{"formula": "UNi5Al2", "sg": "I4/mmm", "xc": "DFT (LDA)", "heat of formation [eV atom⁻¹]": -0.36}
{"formula": "NiPbBr₆", "sg": "R3̄, no. 148", "xc": "SCAN", "remark": "doubtful: it includes the strain energy of another functional's geometry", "heat of formation [eV atom⁻¹]": -0.63}
{"formula": "Pt₃Ni₃GeSi₅", "sg": "P4mm, no. 99", "xc": "DFT-PBEsol", "heat of formation [eV atom⁻¹]": -0.51}
{"formula": "In₄SbTe₃S", "sg": "Cm, no. 8", "xc": "DFT-r2SCAN", "heat of formation [eV atom⁻¹]": -0.36}
{"formula": "Au₂AgSb", "sg": "P4/mmm, no. 123", "xc": "SevenNet-l3i5 (machine-learned potential)", "heat of formation [eV atom⁻¹]": 0.07}
{"formula": "Fe3PtNi2", "sg": "Cmmm", "xc": "SCAN", "remark": "doubtful: it includes the strain energy of another functional's geometry", "heat of formation [eV atom⁻¹]": -0.28}
{"formula": "Sc6TeO12", "sg": "R-3", "xc": "DFT-HSE06", "heat of formation [eV atom⁻¹]": -3.26}
{"formula": "Mg₂Ge₂NSb₃", "sg": "C2, no. 5", "xc": "PET-MAD-S 1.6 (machine-learned potential)", "heat of formation [eV atom⁻¹]": -0.14}
{"formula": "TiTa₂Cu", "sg": "P4mm, no. 99", "xc": "RPA@r²SCAN", "heat of formation [eV atom⁻¹]": 0.07}
{"formula": "NbOBr₂", "sg": "C2/m, no. 12", "xc": "r²SCAN+D3(BJ)", "heat of formation [eV atom⁻¹]": -1.92}
{"formula": "HgSnGaF₆", "sg": "P3, no. 143", "xc": "rev-vdW-DF2", "heat of formation [eV atom⁻¹]": -2.13}
{"formula": "TaMoPt₄", "sg": "Pmmm, no. 47", "xc": "MACE-MPA-0 (machine-learned potential)", "heat of formation [eV atom⁻¹]": -0.55}
{"formula": "Ni₃Al", "sg": "Cmmm, no. 65", "xc": "PET-OMat-S (machine-learned potential)", "heat of formation [eV atom⁻¹]": -0.36, "experiment": "Ni3Al (Pm-3m): formation enthalpy = -162 kJ/mol (solution calorimetry)"}
{"formula": "Pt₇In₃", "sg": "C2/m, no. 12", "xc": "SevenNet-0 (machine-learned potential)", "heat of formation [eV atom⁻¹]": -0.39}
{"formula": "BeMgO₂", "sg": "I4̄2d, no. 122", "xc": "TM", "heat of formation [eV atom⁻¹]": -2.66}
{"formula": "Cd6HgS3Te4", "sg": "R3m", "xc": "DFT-PBEsol", "heat of formation [eV atom⁻¹]": -0.40}
{"formula": "BaZnGa₂", "sg": "Cmcm, no. 63", "xc": "MACE-MPA-0 (machine-learned potential)", "heat of formation [eV atom⁻¹]": -0.30}
{"formula": "Be₄ZnTe₅", "sg": "I4̄m2, no. 119", "xc": "WC", "remark": "doubtful: it includes the strain energy of another functional's geometry", "heat of formation [eV atom⁻¹]": -0.36}
{"formula": "GdPt3Ge", "sg": "P4mm", "xc": "PET-OMat-S (machine-learned potential)", "heat of formation [eV atom⁻¹]": -0.91}
{"formula": "Fe₃ZnGe₂", "sg": "P6/mmm, no. 191", "xc": "DFT-PBEsol", "heat of formation [eV atom⁻¹]": -0.10}
{"formula": "Os₂Au₅Si", "sg": "Pbam, no. 55", "xc": "optB86b-vdW", "remark": "doubtful: it includes the strain energy of another functional's geometry", "heat of formation [eV atom⁻¹]": 0.31}
{"formula": "ZnGeTe2", "sg": "P4/mmm", "xc": "DFT-r2SCAN", "heat of formation [eV atom⁻¹]": -0.12}
{"formula": "Rb₄RuO₄", "sg": "C2/m, no. 12", "xc": "DFT (LDA)", "remark": "doubtful: it includes the strain energy of another functional's geometry", "heat of formation [eV atom⁻¹]": -1.46}
{"formula": "Na2BaSrB2O6", "sg": "C2/m", "case": "C2/m order with 60% unlike pairs", "xc": "SCAN+rVV10", "remark": "doubtful: it includes the strain energy of another functional's geometry", "heat of formation [eV atom⁻¹]": -2.85}
{"formula": "Zr₂TiVS₈", "sg": "P3̄m1, no. 164", "xc": "r²SCAN+D3(BJ)", "heat of formation [eV atom⁻¹]": -1.54}
{"formula": "Mg₂Y₃In", "sg": "P3̄m1, no. 164", "xc": "PET-OMat-S (machine-learned potential)", "heat of formation [eV atom⁻¹]": -0.28}
{"formula": "Au₂In₂Sb", "sg": "P3̄m1, no. 164", "xc": "RPA@r²SCAN", "heat of formation [eV atom⁻¹]": -0.08}
{"formula": "SrPdAs", "sg": "P-6m2", "xc": "DFT-r2SCAN", "heat of formation [eV atom⁻¹]": -1.09}
{"formula": "IrRhZnAl", "sg": "P4₂22, no. 93", "xc": "DFT-HSE06", "remark": "doubtful: it includes the strain energy of another functional's geometry", "heat of formation [eV atom⁻¹]": -0.88}
{"formula": "Ca₂ScRuO₆", "sg": "C2/m, no. 12", "xc": "SevenNet-0 (machine-learned potential)", "heat of formation [eV atom⁻¹]": -2.49}
{"formula": "IrNi3Ge2Si2", "sg": "Pm", "xc": "DFT (LDA)", "remark": "doubtful: it includes the strain energy of another functional's geometry", "heat of formation [eV atom⁻¹]": -0.49}
{"formula": "TlPbGeO₃F", "sg": "P6̄m2, no. 187", "xc": "DFT-HSE06", "heat of formation [eV atom⁻¹]": -1.29}